Calculated properties

NbCr₂MoN₄ (niobium chromium molybdenum nitride) [Pmm2] by DFT-PBE → near-Fermi-level density of states (DOS, window half-width ≈ 0.2 eV) 0.498 states/eV per atom
TaNb₃N₄ (tantalum niobium nitride) [R-3m], at 4.5 gigapascals by DFT-PBE → near-Fermi-level density of states (DOS, window half-width ≈ 0.2 eV) 0.433 states/eV per atom
Nb2Pt3SSe9 [P3m1], on the lattice of V2Pt3SSe9 by rVV10 → near-Fermi-level density of states (DOS, window half-width ≈ 0.4 eV) 0.422 states/eV per atom
Au₂Te₂S, two-dimensional (2D) nanosheet by DFT-r2SCAN → near-Fermi-level density of states (DOS, window half-width ≈ 0.2 eV) 0.580 states/eV per atom
Be₃ZnS₂Se₂ [R3m] by DFT-PBE → conduction-band effective mass 0.36 m0
Ni₃Cd₃Te₄ (nickel cadmium telluride) [Pm], -0.8% biaxial strain parallel to (010) by DFT-PBE → near-Fermi-level density of states (DOS, window half-width ≈ 0.2 eV) 0.493 states/eV per atom
ZrCrMo₄N₆ (zirconium chromium molybdenum nitride) [P3m1] by PET-OMat-S (machine-learned potential) → bulk elastic modulus 288 GPa
antifluorite K₂PtCl₆ [Fm-3m] by DFT-PBEsol → average volume per atom 25.4 Å^3/atom; vs observed: volume 24.95 Å³/atom (8 K, diffraction)
LaYNb2O8 [C2], +3.38% shear strain between [001] and [010] by DFT-PBE (remark: doubtful) → conduction-band effective mass 1.47 m0
ZrTiSi₄ (zirconium titanium silicide) [F222], +1.6% biaxial strain parallel to (010) by DFT-PBEsol → near-Fermi-level density of states (DOS, window half-width ≈ 0.2 eV) 0.361 states/eV per atom, E(ε) − E(0) 9.255 meV atom⁻¹, mean in-plane normal stress in the tension-positive convention 6.286 GPa
trigonal Te, -1.2% uniaxial deformation along [1-100] by DFT-PBE → softest optical mode frequency at q = 0 (negative if unstable) 80.06 cm-1
GaInAsN [Pmm2] by PET-OMat-S (machine-learned potential) → bulk elastic modulus 80 GPa
Zn3In2S6 [P3m1] by PBE0 → theoretical minimum direct band gap 1.533 eV; vs observed: band gap 2.8 eV (optical absorption)
Ta₃SnSe₈ (tantalum tin selenide), two-dimensional (2D) nanosheet by DFT-PBEsol → E_vac − EF 4.97 eV
La₂Co₃ intermetallic [Cmce], +2.4% uniaxial deformation along [001] by DFT-PBEsol → average volume per atom 18.1 Å^3/atom; vs observed: unstrained La2Co3 (Cmce): volume 19.59 Å³/atom (diffraction)
Al₂AsSb [P-4m2], +3% biaxial strain parallel to (001) by DFT-PBEsol → direction-averaged hole mass mh (harmonic mean) 0.141 m0, E(ε) − E(0) 12.34 meV atom⁻¹, mean in-plane normal stress in the tension-positive convention 2.511 GPa
Fe3GaB [Pm-3m], spins ferromagnetic by PW91 → theoretical Eg 0.00 eV
tetragonal WO₃ [P4/nmm], -1.6% biaxial strain parallel to (001) by DFT (LDA) → ε⊥ (normal to the (001) plane) 1.380 %
ScTaO₄ (scandium tantalum oxide) [Cmmm] by MACE-MPA-0 (machine-learned potential) → GH 89.83 GPa, Young's modulus (Voigt–Reuss–Hill average) 232.3 GPa
Mg₂Cd₂CaZnO₆ [Cm] by DFT-PBEsol → average volume per atom 14.0 Å^3/atom
Sr₂SnTiO₆ (strontium tin titanium oxide) [I4/m] by DFT-r2SCAN → heat of formation -2.96 eV per atom
Ga₃P₂As [P-4m2], +1.5% uniaxial deformation along [100] by DFT-PBEsol → average volume per atom 21.1 Å^3/atom
B4 MgSe by vdW-DF-cx → average volume per atom 26.4 Å^3/atom
Ag₃Cu₄Al₅ intermetallic [Cmm2] by DFT-PBEsol → longest Al bond length in the first coordination shell 3.198 Å
CaF2-type NiSi₂ by LAK → average volume per atom 13.3 Å^3/atom; vs observed: volume 13.17 Å³/atom (diffraction)
Zn₃Se₂Te [P-3m1] by DFT-PBEsol (remark: without LO-TO splitting) → top zone-centre optical mode 172 cm-1
Ca₂BiNbO₆ (calcium bismuth niobium oxide) [I4/m] by MACE-MPA-0 (machine-learned potential) → average volume per atom 14.6 Å^3/atom
Sr3MnFeO6 [R-3c] by PBE+U → largest local spin magnetic moment μ_spin 3.760 μ_B
Ba₃ZrHf₂O₉ (barium zirconium hafnium oxide) [P4/mmm] by MACE-MPA-0 (machine-learned potential) (remark: without LO-TO splitting) → top zone-centre optical mode 736 cm-1
wurtzite GaSb, -3% biaxial strain parallel to (10-10) by PBE+D3(BJ) → E(ε) − E(0) 19.06 meV atom⁻¹, mean in-plane normal stress in the tension-positive convention -3.538 GPa
ZrTiGe₂ (zirconium titanium germanide) [R-3m] by DFT-PBE → average volume per atom 19.0 Å^3/atom
Pb₂HfSnO₆ (lead hafnium tin oxide) [Pmm2] by SevenNet-0 (machine-learned potential) → heat of formation -2.02 eV per atom